DFT results

[r²SCAN] ScMn2AlAs (space group I4mm, tetragonal), on the lattice of GdMn2AlAs: calculated energy gap = 0.00 eV
[r²SCAN] NaBaNbBiO6 (space group F-43m, cubic), at 4 GPa: calculated energy gap = 0.00 eV
[PBE+D3(BJ)] SnO (space group Pmn21, orthorhombic): calculated energy gap = 1.30 eV [measured: SnO (P4/nmm): band gap = 0.7 eV]
[LAK] Ti8Al4CN3 (space group P-3m1, trigonal): calculated energy gap = 0.00 eV
[GGA-PBE] Cs3HBr2 (space group P-6m2, hexagonal): calculated energy gap = 2.72 eV
[r²SCAN+D3(BJ)] ZnSn3O4 (space group I4mm, tetragonal), -2% uniaxial strain along [001]: calculated energy gap = 1.49 eV
[GW (G0W0@PBE)] SnPtS4 (space group P2/m, monoclinic), -0.75% biaxial strain in the (001) plane: calculated energy gap = 1.48 eV
[GGA-PBEsol] GeGa2Te4 (space group R-3m): calculated energy gap = 0.00 eV
[HSE] ordered Si0.5Ge0.5 (space group P-3m1, trigonal), +2.4% biaxial strain in the (0001) plane: calculated energy gap = 0.57 eV [measured: Si0.5Ge0.5 (alloy, amorphous): optical gap = 1.43 eV (film, hydrogenated a-Si,Ge:H, about 50 at.% Ge, magnetron sputtered, Tauc plot)]
[DFT-LDA] NaCl-type TlBr, on the lattice of TlCl: calculated energy gap = 1.67 eV [measured: unstrained TlBr (CsCl type, Pm-3m): band gap = 2.7 eV (approximate)]
[WC] Pt4TiSi3 (space group Pm, monoclinic): calculated energy gap = 0.00 eV
[GW (G0W0@PBE)] rutile TiO2, -2% biaxial strain in the (001) plane: calculated energy gap = 3.17 eV [measured: unstrained TiO2 (rutile, P42/mnm): band gap = 3.0 eV]
[rev-vdW-DF2] ordered Mg0.5Zn0.5S0.5Se0.5 (space group P3m1, trigonal): calculated energy gap = 1.77 eV
[SCAN] HfCrCN (space group R3m, rhombohedral): calculated energy gap = 0.00 eV
[PBEsol0] ordered BaZr0.5Ti0.5O3 (space group P4/mmm, tetragonal), +1% uniaxial strain along [001]: calculated energy gap = 3.98 eV [measured: unstrained BaZr0.5Ti0.5O3 (alloy, Pm-3m): band gap = 3.3 eV (diffuse reflectance)]
[GW (G0W0@PBE)] ordered Ba0.5Sr0.5TiO3 (space group P4/mmm, tetragonal): calculated energy gap = 3.10 eV [measured: Ba0.5Sr0.5TiO3 (alloy, Pm-3m): band gap = 3.46 eV (film, optical absorption edge)]
[HSE06@PBE] MoSeTe, sheet: calculated energy gap = 1.59 eV
[r²SCAN] SrSnO3 (space group Imma, orthorhombic): calculated energy gap = 2.10 eV [measured: SrSnO3 (Pnma): band gap = 4.1 eV]
[HSE06@PBE] Y2Si2O7 (space group Fd-3m, cubic), at 6 GPa: calculated energy gap = 7.03 eV
[GGA-PBE] ZrN (space group P63/mmc, hexagonal), -1% biaxial strain in the (0001) plane: calculated energy gap = 0.00 eV [measured: unstrained ZrN (Fm-3m): band gap = 0 eV (a metal, no gap)]
[HSE] GeO (space group Cmc21, orthorhombic), at 2 GPa: calculated energy gap = 2.50 eV
[HSE06@PBE] scheelite-type CaSeO4: calculated energy gap = 5.24 eV
[GGA-PBE] Pt2SSe3, sheet: calculated energy gap = 1.36 eV
[PBEsol+D3(BJ)] CdB2I8 (space group P-3m1, trigonal): calculated energy gap = 0.69 eV
[HSE06@PBE] LiAgCl2 (space group R-3m, rhombohedral), -1.6% uniaxial strain along [1-100]: calculated energy gap = 4.14 eV
[rSCAN] PdNiSi2 (space group P21/m), +1.5% biaxial strain in the (001) plane: calculated energy gap = 0.00 eV
[PBE+D3(BJ)] ordered Ta0.25Nb0.75S1.75Te0.25 (space group Cm, monoclinic): calculated energy gap = 0.00 eV
[WC] La2RuVO6 (space group P4/mmm, tetragonal), at 7.5 GPa: calculated energy gap = 0.00 eV
[revPBE+D3(BJ)] ordered CuIn0.5Ga0.5O2 (space group P2/m, monoclinic), -3% uniaxial strain along [100], other dimensions held: calculated energy gap = 0.36 eV
[HSE06@PBE] wurtzite ZnS, -3% uniaxial strain along [1-100]: calculated energy gap = 3.13 eV [measured: unstrained ZnS (2H, P63mc): band gap = 3.91 eV (2 K, gap at Gamma)]
[GGA-PBE] ScGaSb2 (space group P3m1): calculated energy gap = 0.52 eV
[r²SCAN] LaSb2AlO6 (space group R3, rhombohedral), at 7.5 GPa: calculated energy gap = 2.89 eV